Calculated properties

When the Fe<sub>2</sub>MnF<sub>8</sub> (101) surface [I-42m, tetragonal] (8.7 Å film) is calculated with r2SCAN meta-GGA (remark: not the ground state), the calculated bandgap energy is 0.24 eV.
We ran optPBE-vdW on In<sub>5</sub>LiLa [P4/mmm, tetragonal] and found that its density of states within about 0.4 eV of the Fermi energy is 0.444 states/eV per atom.
When the (10-10) surface of Y3NiIn5 [P-62m] (19.1 Å film) is calculated with PET-OMat-S (machine-learned potential), the surface energy γ is 0.85 J/m^2.
We ran MACE-MPA-0 (machine-learned potential) on Fe2AsPSe2 [P21] and found that its polycrystalline shear wave velocity is 3.825 km s⁻¹ and its Debye temperature from elastic constants is 509.1 K.
When the M-TaGdO<sub>4</sub> (110) surface (9.6 Å film) is calculated with DFT (PBEsol), the valence band maximum below the vacuum level is 5.26 eV.
We ran vdW-DF2 on PdSrP [Amm2, orthorhombic] and found that its density of states within about 0.4 eV of the Fermi energy is 0.556 states/eV per atom.
When the MoAs<sub>2</sub> (110) surface [C2/m, monoclinic] (6.1 Å film) is calculated with r²SCAN+SOC, the density of states within about 0.2 eV of the Fermi energy is 0.676 states/eV per atom.
We ran r2SCAN meta-GGA on N substituting for O (4-fold site) in LiO2 [P21/c] (1 in 32) and found that its total magnetization of the cell is 1 Bohr magnetons and its maximum local spin moment is 0.321 Bohr magnetons.
We ran HSE06 hybrid DFT on vanadium substituting for molybdenum (site 6 of 7) in Mo<sub>13</sub>Ti<sub>3</sub> [Amm2, orthorhombic] (1 in 26) and found that its density of states within about 0.4 eV of the Fermi energy is 0.546 states/eV per atom.
When the Zn<sub>2</sub>AuZr (110) surface [F-43m, cubic] (9.1 Å film) is calculated with r2SCAN meta-GGA, the E<sub>vac</sub> − E<sub>F</sub> is 4.40 eV.
We ran DFT-LDA on Cu<sub>4</sub>Ti [I4/m, tetragonal] (remark: doubtful: it includes the strain energy of another functional's geometry) and found that its E<sub>f</sub> is -0.08 eV atom⁻¹. In experiments on Cu4Ti (Pnma), the formation enthalpy is -27.65 kJ/mol, or -0.05731 eV/atom (calorimetry).
When Zn<sub>In</sub><sup>0</sup> (2-fold site) in In<sub>5</sub>ZnRh<sub>2</sub> [P4<sub>2</sub>/m, tetragonal] (32-atom cell) is calculated with r2SCAN meta-GGA, the density of states within about 0.4 eV of the Fermi energy is 0.302 states/eV per atom.
When Si<sub>4</sub>Se<sub>3</sub>S [C2, monoclinic] is calculated with HSE06 hybrid DFT, the calculated bandgap energy is 0.63 eV.
We ran r2SCAN meta-GGA on V<sub>Cd</sub><sup>0</sup> (site 2 of 3) in Hg<sub>3</sub>Cd<sub>3</sub>S<sub>5</sub>Te [P3m1, trigonal] (36-atom cell, from the pure elements) and found that its energy of formation is 3.98 eV.
When V<sub>O</sub><sup>0</sup> (site 2 of 4) in NbTaK<sub>2</sub>O<sub>6</sub> [Cm, monoclinic] (30-atom cell, from the pure elements) is calculated with SOGGA (remark: doubtful: it includes the strain energy of another functional's geometry), the energy of formation is 5.74 eV.
We ran DFT (PBEsol) on Ni<sub>3</sub>Pd<sub>3</sub>CoMn [P4mm, tetragonal] and found that its density of states within about 0.4 eV of the Fermi energy is 1.171 states/eV per atom, its spin polarization around the Fermi energy is -46.66 % and its maximum local spin moment is 3.479 Bohr magnetons.